Simulation summary

Co3Ni (space group Pm-3m); N12; net magnetic moment μ 1.3 Bohr magnetons per atom
Hg3Te2Cl2 (space group I213); r2SCAN; V/N 30 Å3/atom [experiment: volume 29.01 Å³/atom (diffraction)]
LiTiRhPb (space group F-43m), at 10 GPa; r2SCAN; V/N 15 Å3/atom
strontium nickel germanide SrNi$_2$Ge$_2$ (space group I4/mmm); r2SCAN; lattice parameter a 4.143 Å; c 10.39 Å; theoretical density 6.524 g/cm³; ⟨d$_{NN}$⟩ 2.539 Å [experiment: a = 4.178, c = 10.252 Å (ThCr2Si2 type, polycrystal, powder X-ray diffraction)]